{"compound": "CrPt9Ag2", "space_group": "No. 123", "system": "spins alternating (001) planes", "method": "r²SCAN", "magnetic moment per atom [μB/atom]": 0.00}
{"compound": "BeCd2SSe2", "space_group": "No. 8", "method": "PBEsol", "hole effective mass (harmonic mean over directions) [mₑ]": 0.296, "Hill shear modulus [GPa]": 23.71, "VRH Young's modulus [GPa]": 63.11, "Poisson's ratio (Voigt–Reuss–Hill average)": 0.331, "polycrystalline longitudinal sound velocity [km/s]": 4.260}
{"compound": "CoPt3Cu4", "space_group": "No. 12", "method": "PBEsol", "magnetic moment per atom [μB/atom]": 0.23}
{"compound": "NbCoSi", "space_group": "No. 189", "method": "OFR2", "remark": "doubtful: it includes the strain energy of another functional's geometry", "formation energy from the elements [eV per atom]": -0.54}
{"compound": "Zr2PdMn3Al2", "space_group": "No. 156", "system": "-1.6% biaxial strain in the (10-10) plane", "method": "PBEsol", "volume per atom [Å^3/atom]": 15.7}
{"compound": "Cu4Co8Sn3Si", "space_group": "No. 166", "method": "r²SCAN", "remark": "doubtful", "formation energy from the elements [eV per atom]": 0.13}
{"compound": "Mg2Sn2PAs3", "space_group": "No. 9", "method": "HSE06", "theoretical electronic band gap [eV]": 0.25}
{"compound": "Ti3ZrIn2C2", "space_group": "No. 164", "method": "optB88-vdW", "remark": "doubtful: it includes the strain energy of another functional's geometry", "formation energy from the elements [eV per atom]": -0.74}
{"compound": "CdZn4SeTe4", "space_group": "Cm", "method": "HSE06@PBE", "theoretical smallest direct gap [eV]": 1.078}
{"compound": "Au2InGa2", "space_group": "P63/mmc", "system": "+1% uniaxial strain along [0001]", "method": "LAK", "near-Fermi-level density of states (DOS, window half-width ≈ 0.2 eV) [states/eV per atom]": 0.296}
{"compound": "MgHg6Se5Te2", "space_group": "No. 160", "method": "HSE06", "theoretical electronic band gap [eV]": 0.00}
{"compound": "Mn3CoNi4", "space_group": "No. 123", "system": "+3% biaxial strain in the (001) plane", "method": "TASK", "magnetic moment per atom [μB/atom]": 1.96}
{"compound": "Ba3La6CoRu2", "space_group": "No. 162", "method": "MACE-MPA-0 (machine-learned potential)", "compression modulus [GPa]": 23}
{"compound": "Ga5N2PAs2", "space_group": "No. 160", "method": "MACE-MPA-0 (machine-learned potential)", "remark": "without LO-TO splitting", "maximum zone-center phonon frequency (no LO-TO splitting) [cm-1]": 543}
{"compound": "ZrTi2Pt3Si3", "space_group": "No. 156", "system": "-2% biaxial strain in the (0001) plane", "method": "M08-SO", "theoretical smallest direct gap [eV]": 4.332}
{"compound": "TaNO", "space_group": "No. 12", "system": "+1.6% biaxial strain in the (100) plane", "method": "MACE-MPA-0 (machine-learned potential)", "E(ε) − E(0) [meV per atom]": 6.889, "average in-plane stress (σ_xx + σ_yy)/2 (tensile > 0) [GPa]": 4.958}
{"compound": "RbCuWO4", "space_group": "No. 82", "method": "HSE06", "theoretical electronic band gap [eV]": 3.15}
{"compound": "Mo3SSe5", "space_group": "Cm", "system": "+1.5% biaxial strain in the (001) plane", "method": "MACE-MPA-0+D3(BJ) (machine-learned potential)", "volume per atom [Å^3/atom]": 20.3}
{"compound": "hexagonal mercury oxide", "system": "+1.5% biaxial strain in the (10-10) plane, other dimensions held", "method": "HSE06+D3", "theoretical smallest direct gap [eV]": 2.892, "E(ε) − E(0) [meV per atom]": 0.947, "average in-plane stress (σ_xx + σ_yy)/2 (tensile > 0) [GPa]": 0.874}
{"compound": "Ta3B2", "space_group": "No. 127", "system": "-4.5% biaxial strain in the (110) plane", "method": "MACE-MPA-0 (machine-learned potential)", "volume per atom [Å^3/atom]": 12.0}
{"compound": "TiCo2Ge", "space_group": "No. 131", "method": "r2SCAN+rVV10", "magnetic moment per atom [μB/atom]": 0.50, "experiment": "TiCo2Ge (Fm-3m): saturation moment per atom = 0.4975 μB (polycrystal, 2 K, SQUID-VSM saturation magnetization)"}
{"compound": "Ti4InC2O", "space_group": "No. 187", "method": "OFR2", "formation energy from the elements [eV per atom]": -1.35}
{"compound": "Zr3AlN", "space_group": "No. 63", "system": "+1.6% biaxial strain in the (010) plane, other dimensions held", "method": "r²SCAN", "near-Fermi-level density of states (DOS, window half-width ≈ 0.2 eV) [states/eV per atom]": 0.513, "E(ε) − E(0) [meV per atom]": 9.667, "average in-plane stress (σ_xx + σ_yy)/2 (tensile > 0) [GPa]": 5.410}
{"compound": "Mg2AsN3", "space_group": "No. 36", "system": "+2.25% shear strain between [100] and [001]", "method": "HLE17", "median photon energy of the optical transitions [eV]": 8.588}